At the DFT (PBE) level, triclinic YInGeSiO7 [P1, #1] (ε_biax = +2% in the (001) plane) (remark: doubtful) shows a hole effective mass mh* harmonically averaged over directions of 2.377 m₀. At the DFT (PBE) level, tetragonal lead hafnate [I4/m, #87] shows a density of 8.182 g/cm³, an avg. NN distance rNN of 2.030 Å, an a-axis length of 13.32 Å, a lattice constant c of 3.966 Å and a shortest interatomic distance involving Pb of 2.250 Å. Measurements on Gd2OSe2 (Pnma) find a volume of 22.22 Å³/atom (153 K, diffraction). According to MACE-MPA-0+D3(BJ) (machine-learned potential), orthorhombic Gd2OSe2 [Pnma, #62] has a V/N of 21.8 A^3/atom. Measurements on unstrained SiC (P3m1) find a = 3.08, c = 35.277 Å (diffraction). Measurements on unstrained SiC (phase not stated) find a density of 3180 kg/m³. At the DFT (PBEsol) level, 14H-silicon carbide (uniaxial strain ε = -1.6% along [11-20]) shows an a-axis length of 3.077 Å, a lattice constant c of 35.31 Å, a density of 3.253 g/cm³, an avg. NN distance rNN of 1.874 Å, a min. Si–1NN distance of 1.874 Å and a longest Si–neighbour distance in the first coordination sphere of 1.893 Å. According to DFT (PBEsol), Sr3Pb3Nb4S16 [C2/m] has a formation enthalpy of -0.99 eV/atom. According to r2SCAN meta-GGA, tetragonal ordered HgSe0.25Te0.75 [P-4m2, #115] has a polycrystalline shear modulus in the Voigt-Reuss-Hill approximation of 12.97 GPa, a Young's modulus (Voigt–Reuss–Hill average) of 35.30 GPa, an elastic stiffness coefficient c11 of 64.95 GPa, an elastic stiffness coefficient c12 of 25.21 GPa, an elastic stiffness coefficient c13 of 37.44 GPa and an elastic stiffness coefficient c33 of 51.41 GPa. As measured, ZrO2 (phase not stated) has a band gap of 5.8 eV (gate oxide). According to DFT-LDA, polar orthorhombic zirconia (under biaxial strain of +1% in the (001) plane, other dimensions fixed) has a computed energy band gap of 3.78 eV. At the DFT (PBE) level, Ge2CO6 [C222] shows a formation enthalpy of -1.20 eV/atom. At the DFT (PBE) level, Ge3Si3N8 [P-6] (-0.75% biaxial strain in the (0001) plane) (remark: doubtful) shows a hole effective mass mh* harmonically averaged over directions of 7.888 m₀. Measurements on SnO2 (P42/mnm) find a formation enthalpy of -577.6 kJ/mol, or -1.995 eV/atom (298 K). According to DFT (PBEsol), hexagonal tin dioxide [P6222, #180] has a formation enthalpy of -1.26 eV/atom. According to DFT (PBEsol), hcp palladium has an elastic stiffness coefficient c13 of 146.0 GPa, an elastic stiffness coefficient c33 of 301.5 GPa and an elastic stiffness coefficient c44 of 32.48 GPa. According to GFN1-xTB (tight binding), trigonal InGaAlAs3 [P3m1, #156] (uniaxial strain ε = -0.75% along [11-20]) has a ΔE vs. the undeformed cell of 0.263 meV atom⁻¹ and a tension-positive uniaxial stress of -0.457 GPa. According to PET-OMAD-S (machine-learned potential), trigonal ordered Ge0.125Si0.875C [P3m1, #156] has a formation enthalpy of -0.18 eV/atom. According to SevenNet-0 (machine-learned potential), trigonal Rb4ZrPtBr12 [P-3m1, #164] has an elastic stiffness coefficient c11 of 18.48 GPa, an elastic stiffness coefficient c12 of 8.47 GPa, an elastic stiffness coefficient c13 of 3.07 GPa, an elastic stiffness coefficient c33 of 9.66 GPa and an elastic stiffness coefficient c44 of -1.08 GPa. At the PBE+D3(BJ) level, Si4CGe3 [Amm2] (+0.8% uniaxial strain along [010]) shows a V/N of 18.4 A^3/atom. According to DFT (PBE), LaScO3 [R-3c] has an electron effective mass m* of 1.16 m₀.